First-principles data

With r2SCAN, we obtain for zinc silicate phase II (at 9 GPa) a cell length a of 6.861 Å, a unit cell dimension c of 6.357 Å, a crystal density of 4.946 g/cc and a mean nearest-neighbour distance of 1.710 Å. In experiments on Zn2SiO4 (I-42d) at ambient pressure, a = 7.007, c = 6.464 Å (diffraction structure refinement). In experiments on Zn2SiO4 (willemite, R-3) at ambient pressure, the density is 4 g/cm³ (specific gravity).

Calculations on rock-salt strontium selenide [Fm$\bar{3}$m] with PBEsol yield a cell length a of 6.197 Å, a crystal density of 4.651 g/cc, a mean nearest-neighbour distance of 3.098 Å and an average distance d$_{avg}$ from Sr to the 6 nearest atoms of 3.098 Å. As measured, it has a = 6.23 Å (cF8) and a density of 4.54 g/cm³.

Calculations on ordered Mg$_{0.5}$Zn$_{0.5}$O [Pmmn] (at 4 GPa) with r2SCAN yield a cell length a of 2.981 Å, a b of 4.202 Å, a unit cell dimension c of 5.947 Å, a crystal density of 5.425 g/cc, a mean nearest-neighbour distance of 2.085 Å and a shortest Zn nearest-neighbour distance of 2.101 Å.

Calculations on IrAsTe [Pmn21] (+2% biaxial strain in the (100) plane) with r2SCAN yield a cell length a of 3.887 Å, a b of 5.168 Å, a unit cell dimension c of 6.334 Å, a crystal density of 10.30 g/cc, a mean nearest-neighbour distance of 2.565 Å and a shortest As nearest-neighbour distance of 2.521 Å. Measurements on unstrained IrAsTe (pyrite type, Pa-3) find a density of 11.19 g/cm³ (298 K, X-ray density).

Calculations on ZrTiGe$_{2}$O$_{8}$ [C222] with r2SCAN yield a cell length a of 5.315 Å, a b of 9.903 Å, a unit cell dimension c of 5.323 Å, a crystal density of 4.888 g/cc and a mean nearest-neighbour distance of 1.910 Å.

Calculations on SiSSe [C2/m] with HSE06+D3 yield a cell length a of 11.84 Å, a b of 5.694 Å, a unit cell dimension c of 5.705 Å, a crystal density of 2.736 g/cc, a mean nearest-neighbour distance of 2.177 Å and a lattice parameter β (conventional cell) of 118.6 °. As measured, SiSSe (phase not stated) has a density of 2.67 g/cm³ (orthorhombic, shock-synthesised, X-ray density).

Calculations on Ga$_{2}$AlP$_{3}$ [I$\bar{4}$m2] (+1.5% biaxial strain in the (001) plane) with r2SCAN yield a cell length a of 3.918 Å, a unit cell dimension c of 16.14 Å, a crystal density of 3.477 g/cc, a mean nearest-neighbour distance of 2.375 Å, a shortest P nearest-neighbour distance of 2.374 Å and a longest P–X distance (X = first-shell neighbor) of 2.379 Å.

With r2SCAN, we obtain for magnesium aluminate spinel [Fd$\bar{3}$m] a cell length a of 8.084 Å, a crystal density of 3.577 g/cc, a mean nearest-neighbour distance of 1.921 Å, a shortest O nearest-neighbour distance of 1.918 Å and a longest O–X distance (X = first-shell neighbor) of 1.940 Å. In the lab, it shows a = 8.08 Å (fcc, 298 K) and a density of 3.58 g/cm³ (spinel).

With r2SCAN+D3(BJ), we obtain for SnCl$_{3}$Br [Pmn2$_{1}$] a cell length a of 7.776 Å, a b of 6.702 Å, a unit cell dimension c of 6.315 Å, a crystal density of 3.077 g/cc and a mean nearest-neighbour distance of 2.330 Å.

Calculations on CuAl3P2Se2 [P-4m2] with r2SCAN yield a cell length a of 3.887 Å, a unit cell dimension c of 11.13 Å, a crystal density of 3.599 g/cc and a mean nearest-neighbour distance of 2.382 Å.

Calculations on ordered Mg$_{0.4}$Zn$_{0.6}$Te [I$\bar{4}$m2] with r2SCAN yield a cell length a of 4.408 Å, a unit cell dimension c of 31.50 Å, a crystal density of 4.789 g/cc and a mean nearest-neighbour distance of 2.688 Å.

Calculations on In2Al2AsSb3 [P3m1] with r2SCAN yield a cell length a of 4.408 Å, a unit cell dimension c of 14.52 Å, a crystal density of 4.920 g/cc and a mean nearest-neighbour distance of 2.641 Å.

Calculations on Pd$_{4}$AuIn [C2/m] (at 3 GPa) with r2SCAN yield a cell length a of 8.876 Å, a b of 3.915 Å, a unit cell dimension c of 5.731 Å, a crystal density of 12.96 g/cc, a mean nearest-neighbour distance of 2.795 Å and a shortest In nearest-neighbour distance of 2.791 Å.

With r2SCAN+rVV10, we obtain for rock-salt lead selenide a cell length a of 6.140 Å, a crystal density of 8.210 g/cc, a mean nearest-neighbour distance of 3.070 Å, a shortest Pb nearest-neighbour distance of 3.070 Å and a longest Pb–X distance (X = first-shell neighbor) of 3.070 Å. In experiments on it, a = 6.127 Å (NaCl type, 300 K) and the density is 8.274 g/cm³ (NaCl type, 300 K).

With r2SCAN, we obtain for ScAl$_{2}$N$_{3}$ [P3m1] (at 8 GPa) a cell length a of 3.149 Å, a unit cell dimension c of 7.873 Å, a crystal density of 3.461 g/cc, a mean nearest-neighbour distance of 1.898 Å, a shortest N nearest-neighbour distance of 1.862 Å and a longest N–X distance (X = first-shell neighbor) of 2.116 Å.

Calculations on SbNTe [P2$_{1}$/c] (+3% biaxial strain in the (001) plane) with rVV10 yield a cell length a of 9.024 Å, a b of 4.937 Å, a unit cell dimension c of 9.781 Å, a crystal density of 4.059 g/cc, a mean nearest-neighbour distance of 2.242 Å and a shortest Te nearest-neighbour distance of 2.809 Å.

With r2SCAN, we obtain for In$_{5}$AlP$_{3}$As$_{3}$ [P3m1] a cell length a of 4.196 Å, a unit cell dimension c of 20.57 Å, a crystal density of 4.865 g/cc and a mean nearest-neighbour distance of 2.544 Å.

Calculations on zinc-blende ZnS with r2SCAN yield a cell length a of 5.387 Å, a crystal density of 4.141 g/cc, a mean nearest-neighbour distance of 2.333 Å, a shortest Zn nearest-neighbour distance of 2.333 Å and a longest Zn–X distance (X = first-shell neighbor) of 2.333 Å. Experimentally, it has a = 5.41 Å (quoted from Landolt-Börnstein) and a density of 4.09 g/cm³ (sphalerite).

With r2SCAN, we obtain for CaLaAu$_{4}$ [Imm2] a cell length a of 4.663 Å, a b of 7.198 Å, a unit cell dimension c of 8.290 Å, a crystal density of 11.54 g/cc and a mean nearest-neighbour distance of 2.909 Å.

Calculations on SrW$_{2}$O$_{6}$ [C2/m] with HSE06 yield a cell length a of 5.075 Å, a b of 8.805 Å, a unit cell dimension c of 5.649 Å, a crystal density of 7.273 g/cc, a mean nearest-neighbour distance of 1.959 Å and a lattice parameter β (conventional cell) of 94.15 °.

With r2SCAN, we obtain for HfCoGe$_{2}$ [P4/nmm] a cell length a of 3.773 Å, a unit cell dimension c of 8.773 Å, a crystal density of 10.18 g/cc and a mean nearest-neighbour distance of 2.536 Å.

Calculations on ZnInAsSe [R3m] with HSE06 yield a cell length a of 4.201 Å, a unit cell dimension c of 20.41 Å, a crystal density of 5.334 g/cc and a mean nearest-neighbour distance of 2.508 Å.

With HSE06, we obtain for indium oxide [P6$_{3}$/mmc] (at 2 GPa) a cell length a of 3.495 Å, a unit cell dimension c of 12.47 Å, a crystal density of 6.989 g/cc, a mean nearest-neighbour distance of 2.114 Å, a shortest In nearest-neighbour distance of 2.018 Å and a longest In–X distance (X = first-shell neighbor) of 2.239 Å. When In2O3 (cubic, Ia-3) at ambient pressure is measured, the density is 7.12 g/cm³.

Calculations on Ta3NbN4 [Pmm2] with PBEsol yield a cell length a of 2.927 Å, a b of 5.736 Å, a unit cell dimension c of 5.069 Å, a crystal density of 13.50 g/cc and a mean nearest-neighbour distance of 2.211 Å.

Calculations on Ca2LaNbO6 [R3] (-1% biaxial strain in the (0001) plane) with r2SCAN yield a cell length a of 5.713 Å, a unit cell dimension c of 15.12 Å, a crystal density of 4.753 g/cc, a mean nearest-neighbour distance of 2.093 Å, a shortest Nb nearest-neighbour distance of 1.947 Å and a longest Nb–X distance (X = first-shell neighbor) of 2.081 Å.

Calculations on BaSiF6 [R-3m] with HSE06 yield a cell length a of 7.238 Å, a unit cell dimension c of 7.022 Å, a crystal density of 4.369 g/cc and a mean nearest-neighbour distance of 1.836 Å. Experiment gives it a = 7.189, c = 7.015 Å (diffraction) and a density of 4.29 g/cm³ (294 K).

With r2SCAN, we obtain for ordered Ge$_{0.75}$Si$_{0.25}$ [R3m] (+1% biaxial strain in the (0001) plane) a cell length a of 4.005 Å, a unit cell dimension c of 19.36 Å, a crystal density of 4.557 g/cc, a mean nearest-neighbour distance of 2.423 Å, a shortest Si nearest-neighbour distance of 2.400 Å and a longest Si–X distance (X = first-shell neighbor) of 2.436 Å.

With r2SCAN, we obtain for In$_{4}$NAs$_{3}$ [R3m] (-0.8% biaxial strain in the (0001) plane) a cell length a of 4.095 Å, a unit cell dimension c of 40.95 Å, a crystal density of 5.847 g/cc, a mean nearest-neighbour distance of 2.455 Å, a shortest As nearest-neighbour distance of 2.573 Å and a longest As–X distance (X = first-shell neighbor) of 2.642 Å.

With PBEsol, we obtain for InGeTe2 [R-3m] (-1.5% biaxial strain in the (0001) plane) a cell length a of 4.203 Å, a unit cell dimension c of 21.24 Å, a crystal density of 6.786 g/cc, a mean nearest-neighbour distance of 2.977 Å, a shortest Te nearest-neighbour distance of 2.949 Å and a longest Te–X distance (X = first-shell neighbor) of 3.060 Å.

With r2SCAN, we obtain for β-Ti$_{3}$Au a cell length a of 5.085 Å, a crystal density of 8.603 g/cc and a mean nearest-neighbour distance of 2.617 Å. In the lab, it shows a = 5.096 Å (diffraction).

Calculations on tungsten disilicide [Fddd] with r2SCAN yield a cell length a of 4.553 Å, a b of 7.874 Å, a unit cell dimension c of 8.941 Å, a crystal density of 9.948 g/cc, a mean nearest-neighbour distance of 2.588 Å and an average distance d$_{avg}$ from W to the 10 nearest atoms of 2.615 Å. Experimentally, WSi2 (C11b, I4/mmm) has a density of 9870 kg/m³.

With r2SCAN, we obtain for Sc$_{2}$AlInO$_{6}$ [P2$_{1}$/c] a cell length a of 5.079 Å, a b of 5.389 Å, a unit cell dimension c of 9.173 Å, a crystal density of 5.155 g/cc, a mean nearest-neighbour distance of 1.958 Å and a lattice parameter β (conventional cell) of 122.8 °.